{"formula": "Ir2Pd3", "sg": "R-3m", "xc": "r2SCAN", "volume [Å³/atom]": 14.6}
{"formula": "Cu8Sn", "sg": "I4/mmm", "case": "(100)-oriented surface, slab thickness = 7.8 Å", "xc": "r2SCAN+D3(BJ)", "work function [eV]": 4.45}
{"formula": "Cu2Zn3", "sg": "Fdd2", "xc": "PBEsol", "volume [Å³/atom]": 12.6}
{"formula": "Al2TaNbO8", "sg": "C2", "case": "neutral antisite tantalum on the aluminum sublattice (TaAl) (site 1 of 2), 24-atom host supercell, chemical potentials taken from the elemental phases", "xc": "PBEsol", "remark": "doubtful", "formation energy [eV]": 2.64}
{"formula": "FeCoSi", "sg": "Pnma", "xc": "PBEsol", "lattice constant a [Å]": 4.801, "lattice constant b [Å]": 3.718, "lattice constant c [Å]": 7.040, "lab value": "a = 4.942, b = 3.776, c = 7.172 Å (powder, Guinier X-ray diffraction, on the paper's own axes)"}
{"formula": "Ir2CoAl", "sg": "P3m1", "case": "(11-20) surface, 6.8 Å film", "xc": "LDA", "remark": "doubtful: it includes the strain energy of another functional's geometry", "surface energy [J/m2]": 3.07}
{"formula": "WNiAl", "sg": "Cmmm", "xc": "PBEsol", "formation energy [eV/atom]": -0.15}
{"formula": "SnS", "sg": "P4/nmm", "case": "(100) surface, 10.4 Å film", "xc": "HSE06", "remark": "doubtful: it includes the strain energy of another functional's geometry", "surface energy [J/m2]": 0.16}
{"formula": "Ir2CuZn", "sg": "P4mm", "case": "neutral Cu vacancy, 32-atom cell", "xc": "r2SCAN", "density of states within about 0.4 eV of the Fermi level [states/eV per atom]": 0.703}
{"formula": "CuFeCoGe2", "sg": "P2/c", "xc": "PBEsol", "density of states within about 0.4 eV of the Fermi level [states/eV per atom]": 0.664}
{"formula": "V2Ir9Ni", "sg": "P4/mmm", "case": "neutral iridium vacancy defect (Va(Ir)) (site 2 of 4), 48-atom host supercell, chemical potentials taken from the elemental phases", "xc": "mBEEF", "remark": "doubtful: it includes the strain energy of another functional's geometry", "formation energy [eV]": 3.48}
{"formula": "La2CoCuO6", "sg": "R-3", "case": "(11-20) surface, 10.9 Å film", "xc": "PBEsol", "remark": "doubtful: the cell isn't fully relaxed", "density of states within about 0.2 eV of the Fermi level [states/eV per atom]": 0.639, "spin polarisation near the Fermi level [%]": -70.45, "largest spin moment on one atom [μB]": 1.563}
{"formula": "Ge4SeTe3", "sg": "Cm", "case": "neutral tellurium vacancy defect (VTe) (site 1 of 3), 32-atom host supercell, chemical potentials taken from the elemental phases", "xc": "PBEsol", "remark": "doubtful", "formation energy [eV]": 2.19}
{"formula": "Hg2ZnS3", "sg": "C2", "xc": "r2SCAN", "lattice constant a [Å]": 6.441, "lattice constant b [Å]": 4.513, "lattice constant c [Å]": 9.489}
{"formula": "lutetium disilicate", "sg": "C2/m", "case": "substitutional lithium impurity at the silicon site (LiSi), substitution level 1/6", "xc": "DD-r2SCANH", "remark": "doubtful", "calculated widest gap near the Fermi level [eV]": 3.036, "lab value": "undoped Lu2Si2O7 (C2/m): optical gap 7.15 eV (10 K, exciton peak in synchrotron VUV luminescence excitation)"}
{"formula": "LaAu", "sg": "Pnma", "case": "(001)-oriented surface, slab thickness = 11.8 Å", "xc": "HSE06", "work function [eV]": 2.71}